According to r2SCAN, CsZnCdBO3Cl2 (No. 146) has an orientationally averaged electronic relative permittivity εr,∞ of 2.421, a n_avg (long-wavelength limit, mean over directions) of 1.556 and a linear birefringence (e-ray index minus o-ray index) of -0.003.

At the HSE06 level, SrRh2As2 (No. 139) (+1.2% axial strain in the [001] direction) shows a N(E) within ~0.2 eV of EF of 0.357 states/eV per atom, a strain-induced change in total energy of 0.590 meV per atom and an axial stress under uniaxial loading (tensile positive) of 0.897 GPa.

At the PBEsol level, V2WSi2 (P4/mbm) shows an isotropic shear modulus μ (Hill approximation) of 119.9 GPa, a polycrystalline Young's modulus (Hill) of 305.1 GPa, a C11 of 396.9 GPa, a C12 of 187.6 GPa, a C13 of 145.1 GPa and a C33 of 296.9 GPa.

According to PBEsol, orthorhombic lithium magnesium nitride has a calculated electronic band gap of 2.29 eV. In experiments on LiMgN (alloy, Fm-3m), the band gap is 3.3 eV.